{"compound": "Cd3MgSe2S2", "space_group": "#160", "system": "periodic 2/2 multilayer", "method": "DFT (PBEsol)", "bulk modulus B_0 [GPa]": 55}
{"compound": "ordered AlSb0.5As0.5", "space_group": "#164", "system": "periodic 2/2 multilayer", "method": "r2SCAN meta-GGA", "bulk modulus B_0 [GPa]": 77}
{"compound": "NiAs-type BaO", "space_group": "P63/mmc", "expt.": "BaO (Fm-3m): bulk modulus 72 GPa (adiabatic)", "method": "rigid-ion Morse (force field)", "bulk modulus B_0 [GPa]": 56}
{"compound": "Ti2Al3Pt3 intermetallic", "space_group": "#166", "system": "periodic 1/1 multilayer", "method": "EAM (force field)", "bulk modulus B_0 [GPa]": 155}
{"compound": "NbCo4Cu intermetallic", "space_group": "#216", "method": "MACE-MPA-0 (machine-learned potential)", "bulk modulus B_0 [GPa]": 207}
{"compound": "In2Cu5Ir5 intermetallic", "space_group": "#10", "system": "periodic 1/1 multilayer", "method": "MACE-MPA-0 (machine-learned potential)", "bulk modulus B_0 [GPa]": 163}
{"compound": "Ti4Cu3Ni3", "space_group": "Cmme", "system": "2 + 2 superlattice", "method": "EAM (force field)", "remark": "doubtful: it relaxed to a cell whose proportions differ from the given one's by over 8%", "bulk modulus B_0 [GPa]": 119}
{"compound": "LiYbAg2SbP", "space_group": "#156", "system": "periodic 1/1 multilayer", "method": "PET-OMat-S (machine-learned potential)", "bulk modulus B_0 [GPa]": 71}
{"compound": "PdPtSi (palladium platinum silicide)", "space_group": "#129", "system": "periodic 1/1 multilayer", "method": "DFT (PBEsol)", "bulk modulus B_0 [GPa]": 204}
{"compound": "ordered Al0.5In0.5B2", "space_group": "#51", "system": "periodic 2/2 multilayer", "method": "DFT (PBEsol)", "bulk modulus B_0 [GPa]": 166}
{"compound": "ordered Zr0.5Ti0.5Co2", "space_group": "#216", "method": "r2SCAN meta-GGA", "bulk modulus B_0 [GPa]": 215}
{"compound": "Co3Cu intermetallic", "space_group": "#44", "method": "MACE-MPA-0 (machine-learned potential)", "bulk modulus B_0 [GPa]": 179}
{"compound": "C54 TiSi2", "space_group": "#70", "expt.": "bulk modulus 148.9 GPa (single crystal, Hill average of Nakamura's measured elastic constants)", "method": "r2SCAN meta-GGA", "bulk modulus B_0 [GPa]": 149}
{"compound": "ordered Ta0.5Nb0.5B2", "space_group": "#191", "system": "periodic 1/1 multilayer", "method": "PET-OMAD-S (machine-learned potential)", "bulk modulus B_0 [GPa]": 264}
{"compound": "NiAs-type AlP", "space_group": "P63/mmc", "expt.": "AlP (F-43m): bulk modulus 95 GPa", "method": "DFT (PBEsol)", "bulk modulus B_0 [GPa]": 111}
{"compound": "SrMg2Sn2", "space_group": "I4/mmm", "method": "PET-OMat-S (machine-learned potential)", "bulk modulus B_0 [GPa]": 37}